CdPbS₂ in I4/mcm; r2SCAN; volume: 23 Å³/atom
Ba2MgIrO6 in Fm-3m; PBE (remark: not the ground state); volume: 14 Å³/atom
Al₃AsNP in P3m1, +2% biaxial strain in the (0001) plane; LDA; volume: 18 Å³/atom
AsB in P6₃/mmc; rev-vdW-DF2; volume: 19 Å³/atom [lab value: AsB (F-43m): volume 13.63 Å³/atom (diffraction)]
Ba₂O₉SrTi₃ in Cmmm; CHGNet 0.3.0 (machine-learned potential); volume: 13 Å³/atom
post-perovskite CaIrO₃, +0.5% biaxial strain in the (001) plane; PET-OMat-S (machine-learned potential); volume: 12 Å³/atom [lab value: unstrained CaIrO3 (Cmcm): volume 11.31 Å³/atom (293 K, diffraction)]
MnNiP in Pnma; PET-OMat-S (machine-learned potential); volume: 11 Å³/atom
MoN₂Nb in P3̄m1, -3% uniaxial strain along [0001]; PBE; volume: 10 Å³/atom
O₆Pb₂TiZr in Pmm2, +4.5% biaxial strain in the (001) plane; PBEsol; volume: 14 Å³/atom
AsIn₂P in P3m1; SevenNet-l3i5 (machine-learned potential); volume: 28 Å³/atom
Ga₄Na₉ in Cmcm, at 1 GPa; r2SCAN; volume: 25 Å³/atom
PtCoO2 in R-3m; PBEsol; volume: 10 Å³/atom
AlGaO₃ in R3̄, -3% uniaxial strain along [11-20]; PBE; volume: 9 Å³/atom
AgP₂ in P2₁/c; PET-OMAD-S (machine-learned potential); volume: 18 Å³/atom [lab value: volume 18.76 Å³/atom (diffraction)]
MoS₈TaW₂ in P6̄m2; GFN1-xTB (tight binding); volume: 17 Å³/atom
Ge2SSe3 in C2, +1.6% uniaxial strain along [001]; PET-MAD-S 1.6 (machine-learned potential); volume: 27 Å³/atom
HfZrO4 in Pmmn; SevenNet-l3i5+D3(BJ) (machine-learned potential); volume: 11 Å³/atom
LaNaO₆Sn₂ in Fm3̄m; r2SCAN; volume: 13 Å³/atom
In4PSb3 in Pmm2; PET-MAD-S 1.6 (machine-learned potential); volume: 32 Å³/atom
MnCl2 in P-3m1; PBE+D2 (remark: not the ground state); volume: 23 Å³/atom
Al₄As₂NP in Cm, -1.5% biaxial strain in the (001) plane; r2SCAN; volume: 18 Å³/atom
BiCa₆N₂Si in Fm3̄m; AM05; volume: 22 Å³/atom
Al₂Au₂PdSb in P4̄m2; LDA; volume: 19 Å³/atom
MoO₄Ta in Cmmm; MACE-MPA-0 (machine-learned potential); volume: 12 Å³/atom
GeO₈Si₂Sn in Pmmm; RPBE; volume: 10 Å³/atom
HfTiO4 in P-4m2, at 3 GPa; r2SCAN; volume: 10 Å³/atom
SSe₃W₂ in C2/m, +1% biaxial strain in the (100) plane; MACE-MPA-0+D3(BJ) (machine-learned potential); volume: 20 Å³/atom
Hf4CN3 in I4/mmm, at 4 GPa; PBEsol; volume: 11 Å³/atom
NbSn2S6 in P-3m1, at 3 GPa; rev-vdW-DF2; volume: 20 Å³/atom
Gd₂O₂Te in I4/mmm; SevenNet-l3i5+D3(BJ) (machine-learned potential); volume: 19 Å³/atom [lab value: volume 19.67 Å³/atom (diffraction)]
antifluorite Rb₂Se; r2SCAN; volume: 44 Å³/atom [lab value: volume 42.97 Å³/atom (diffraction)]
BiGe₂InS₅ in P3m1; LDA; volume: 21 Å³/atom